Calculated properties

We ran PBEsol+SOC on SmMn<sub>2</sub>Sn<sub>2</sub> (I4/mmm) (remark: not the ground state) and found that its average DOS within approximately ±0.2 eV of the Fermi level is 2.776 states/eV per atom, its largest single-site spin moment (m<sub>max</sub>) is 5.375 μB and its largest magnitude of the atomic orbital moment μ<sub>L</sub> is 2.036 μB.
When Ca<sub>3</sub>La<sub>6</sub>BC<sub>2</sub>Ga<sub>3</sub> (C2/m) is calculated with PBEsol, the V/N is 26 A^3/atom.
Measurements on unstrained MnTe2 (Pa-3) find an ordered moment of 4.28 μB (for Mn, 4 K, neutron diffraction). We ran r²SCAN+rVV10 on MnTe<sub>2</sub> (Cmce) (ε<sub>biax</sub> = -1.6% in the (001) plane) and found that its average DOS within approximately ±0.2 eV of the Fermi level is 0.431 states/eV per atom, its DOS spin polarization near E<sub>F</sub> is 65.10 %, its largest single-site spin moment (m<sub>max</sub>) is 3.630 μB, its strain-induced change in total energy is 2.750 meV atom⁻¹ and its mean in-plane normal stress in the tension-positive convention is -0.771 GPa.
When Ba<sub>3</sub>Ta<sub>2</sub>CrO<sub>9</sub> (P-3m1) (-2% uniaxial deformation along [0001]) is calculated with MACE-MPA-0 (machine-learned potential), the strain-induced change in total energy is 3.321 meV atom⁻¹ and the uniaxial stress (tension positive) is -3.930 GPa.
When ZrHfMoN3 (I4mm) is calculated with MACE-MPA-0 (machine-learned potential), the Hill shear modulus is 108.2 GPa, the E<sub>VRH</sub> is 288.6 GPa, the C<sub>11</sub> is 453.3 GPa, the C<sub>12</sub> is 249.4 GPa, the C<sub>13</sub> is 190.5 GPa and the C<sub>33</sub> is 439.8 GPa.
We ran AM05 on Fe2PtPd (Pmmm) and found that its net magnetic moment μ is 1.6 μ_B/atom.
When CaMgMn<sub>4</sub>O<sub>10</sub> (Amm2) is calculated with PBEsol (remark: not the ground state), the V/N is 13 A^3/atom.
We ran HSE06 on RaSrO<sub>4</sub> (C2/m) (12 GPa) and found that its a-axis lattice constant is 6.545 Å, its unit-cell parameter b is 5.143 Å, its unit cell dimension c is 5.142 Å, its density ρ is 7.247 g/cc, its mean NN distance is 1.821 Å and its Ra-site bond length averaged over the 10 nearest neighbours is 2.648 Å.
We ran PBEsol on Cu<sub>3</sub>AgCd<sub>2</sub>Si<sub>2</sub>Te<sub>8</sub> (C2) and found that its formation enthalpy is -0.1 eV/atom.
We ran HSE06 on FePt<sub>3</sub>Ni<sub>2</sub> (P1) (Cm site ordering) (remark: doubtful: it includes the strain energy of another functional's geometry) and found that its energy relative to the C2/m ordering is -37.22 meV atom⁻¹.
When Mn<sub>3</sub>AlTe<sub>6</sub> (Pm) (4.5 GPa) is calculated with PBEsol+DMFT, the calculated E<sub>gap</sub> is 0.0 eV.
When InGa<sub>3</sub>BP<sub>5</sub> (R3m) (ε<sub>biax</sub> = -1.5% in the (11-20) plane) is calculated with GFN1-xTB (tight binding), the V/N is 21 A^3/atom.